Simulation summary

crystal; space group; system; experiment; method; remark; result
CdHgZnTe₃; P3m1, no. 156; -; -; MACE-MPA-0 (machine-learned potential); -; mean atomic volume 34.5 Å³ per atom
MgBrI; P3m1, no. 156; +1.6% [112̄0] uniaxial strain; -; PBE+D3(BJ); -; mean ε_trans -0.393 %
Ga3AlN3Sb; P3m1; -; -; rev-vdW-DF2; doubtful; electronic density of states near the Fermi level (within about 0.2 eV) 0.122 states/eV per atom
WC-type niobium mononitride; -; -; NbN (hexagonal): formation enthalpy -56.8 kcal/mol; PW91; -; formation energy from the elements -1.20 eV atom⁻¹
Ga₂AlN₃; P6₃mc, no. 186; -; -; PET-OMAD-S+D3(BJ) (machine-learned potential); -; mean atomic volume 10.9 Å³ per atom
MnSnTa₂O₈; C2/m, no. 12; ferromagnetic (010) planes stacked antiferromagnetically; -; HSE06; -; maximum site-projected spin moment 4.557 Bohr magnetons
Al₂AsSb; P4̄m2, no. 115; -3% [100] uniaxial strain; -; rVV10; -; electron effective mass m* 0.13 m_0
CuAu-ordered Ga2PAs; P-4m2; -1% biaxial strain in the (001) plane; GaP0.5As0.5 (alloy, F-43m): smallest direct gap 2.04 eV (polycrystal, 1e+17 carriers per cm³, 300 K, electroreflectance); GW (G0W0@LDA); -; calculated minimum direct energy gap 1.666 eV
one-dimensional long-period superstructure PdCu₃; P4/mmm, no. 123; -; -; PET-MAD-S 1.6 (machine-learned potential); -; formation energy from the elements -0.10 eV atom⁻¹
HfSnO4; Cmmm; at 7.5 GPa; -; PBEsol; -; calculated band gap 2.55 eV
HfSnS₄; P3̄m1, no. 164; +0.8% isotropic strain within the (0001) plane; -; PBE+D3(BJ); -; "lattice parameter along the a axis 3.660 Å; c lattice constant 11.52 Å; density 5.283 g/cc; average nearest-neighbor distance ⟨dNN⟩ 2.565 Å; shortest Hf–X distance (X in the first shell) 2.550 Å; distance from Hf to its farthest first-shell neighbor 2.550 Å"
cubic perovskite strontium tin oxide; -; -; SrSnO3 (Pnma): volume 13.07 Å³/atom (diffraction); PET-OMAD-S (machine-learned potential); -; mean atomic volume 13.4 Å³ per atom
wurtzite carborundum; -; B4-type starting model; SiC (phase not stated): formation enthalpy -65.3 kJ/mol (298 K); PBE+D3; -; formation energy from the elements -0.28 eV atom⁻¹
Ge3Si8C; Cm; -; -; LDA+SOC; -; electronic density of states near the Fermi level (within about 0.4 eV) 0.083 states/eV per atom
Fe; I4/mmm; -; Fe (γ (fcc)): ordered moment 0.7 μB (for Fe, precipitates in fcc copper, 1.5-4.6 K, neutron diffraction); PBE; -; "electronic density of states near the Fermi level (within about 0.4 eV) 1.259 states/eV per atom; maximum site-projected spin moment 1.548 Bohr magnetons"
HfZrCl₈; P2, no. 3; +3% isotropic strain within the (001) plane; -; PET-OMAD-S+D3(BJ) (machine-learned potential); -; "strain energy per atom 4.773 meV/atom; mean in-plane stress σ∥ (positive = tensile) 0.893 GPa"
Cu₃Sn; P6₃/mmc, no. 194; -3% (0001) biaxial strain, out-of-plane dimension fixed; -; LDA; doubtful; strain energy per atom 25.54 meV/atom
Ta₂Ir₃Cu₃; P4̄m2, no. 115; at a pressure of 15 GPa; -; PBE; -; calculated band gap 0.00 eV
hcp Zn; P63/mmc; +2% uniaxial strain along [0001]; -; PET-OMat-S (machine-learned potential); doubtful: it relaxed to a cell whose proportions differ from the given one's by over 8%; lowest optical phonon frequency at Γ (imaginary shown as negative) 60.34 cm⁻¹
half-Heusler ScNiBi; F4̄3m, no. 216; -; -; HSE06; -; calculated minimum direct energy gap 1.311 eV
Si3C5; P-43m; -; -; LDA; -; "Poisson's ratio (Voigt–Reuss–Hill average) 0.151; empirical Vickers hardness estimate 35.60 GPa; aggregate compressional wave velocity VP 13.05 km s⁻¹; polycrystalline shear wave velocity 8.367 km s⁻¹; ΘD (elastic) 1321 K"
Zn₇S₅Se₂; I4̄m2, no. 119; shear strain of +2.25% between the [001] and [100] directions; -; PBEsol; -; "average nearest-neighbor distance ⟨dNN⟩ 2.338 Å; shortest Se–X distance (X in the first shell) 2.409 Å; distance from Se to its farthest first-shell neighbor 2.427 Å"
D019 Ti₃Ga; -; -1.5% [112̄0] uniaxial strain; -; PBEsol; -; "strain energy per atom 1.347 meV/atom; axial stress under uniaxial loading (tensile positive) -2.084 GPa"
HgZn₃S₄; P3m1, no. 156; +1.5% (0001) biaxial strain, out-of-plane dimension fixed; -; PW91; -; calculated minimum direct energy gap 0.744 eV